AgAlSiTe4 (I-4) (+2.4% uniaxial strain along [001], other dimensions held) was studied in HSE, where its computed direct gap Eg,dir equals 2.391 eV, its directional harmonic mean hole mass ⟨1/mh*⟩⁻¹ equals 0.355 m₀, its strain-induced change in total energy equals 2.523 meV per atom and its uniaxial stress (tension positive) equals 1.070 GPa.
C14H18Ag2Cl4N2 (C2/m) (+3% biaxial strain in the (001) plane) was studied in HSE06+D3, where its computed direct gap Eg,dir equals 1.799 eV, its strain-induced change in total energy equals 0.942 meV per atom and its average in-plane normal stress (+ tensile, − compressive) equals 0.583 GPa.
A nanosheet of Sn3S4Se2 (+3% biaxial strain in its plane) was studied in HSE06@PBE, where its computed direct gap Eg,dir equals 1.816 eV.
Within HSE06+D3, C8H4As2 (P2_1/c) is found to have a computed direct gap Eg,dir of 2.351 eV and a directional harmonic mean hole mass ⟨1/mh*⟩⁻¹ of 1.643 m₀.
C6H8N2O2 (P2_1/c) (at 1.5 GPa) was studied in HSE06+D3, where its computed direct gap Eg,dir equals 3.268 eV.
Na3ReO4 (sodium rhenium oxide) (Imm2) was studied in HSE, where its computed direct gap Eg,dir equals 3.210 eV and its directional harmonic mean hole mass ⟨1/mh*⟩⁻¹ equals 1.959 m₀.
Within r2SCANh, A-type La2O3 (+3.6% shear strain between [11-20] and [1-100]) is found to have a computed direct gap Eg,dir of 5.220 eV, a strain-induced change in total energy of 2.867 meV per atom and a shear stress component of 1.601 GPa. Experimentally, La2O3 (C-form, Ia-3) has an optical gap of 5.6 eV (film, onset of strong absorption, UV absorption edge).
Within MS2, ordered Fr2MgTe0.5Se1.5 (Cm) is found to have a computed direct gap Eg,dir of 2.543 eV.
Within HSE06@PBE, elpasolite Cs2AgBiBr6 (+1.2% biaxial strain in the (001) plane) is found to have a computed direct gap Eg,dir of 3.217 eV. When Cs2AgBiBr6 (Fm-3m) is measured, the smallest direct gap is 2.5 eV (film, optical absorption).
Within M05-2X, beta-Ga2Se3 (+1% uniaxial strain along [010]) is found to have a computed direct gap Eg,dir of 4.694 eV. In the lab, unstrained Ga2Se3 (β, Cc) shows a band gap of 1.98 eV (300 K, electrical).
InSeO3Cl (P2_1/m) was studied in HLE16, where its computed direct gap Eg,dir equals 3.200 eV.
hexagonal SrNiO3 (P6_3/mmc) was studied in GGA-PBEsol, where its computed direct gap Eg,dir equals 1.217 eV.
Within EV93, Ta2O5 (tantalum oxide) (Pmmn) (+1% uniaxial strain along [100]) is found to have a computed direct gap Eg,dir of 3.015 eV. Experiment gives unstrained Ta2O5 (Amm2) a band gap of 4.0 eV (powder, diffuse reflectance).
Sc6WO12 (scandium tungsten oxide) (R-3) (-1.2% biaxial strain in the (0001) plane) was studied in DSH, where its computed direct gap Eg,dir equals 5.663 eV.
Within DSH, ordered MgSn0.5Si0.5N2 (I-42m) is found to have a computed direct gap Eg,dir of 3.769 eV and a median optical transition energy of 9.378 eV.
Al3BP4 (R3m) was studied in GGA-PBEsol, where its computed direct gap Eg,dir equals 1.117 eV.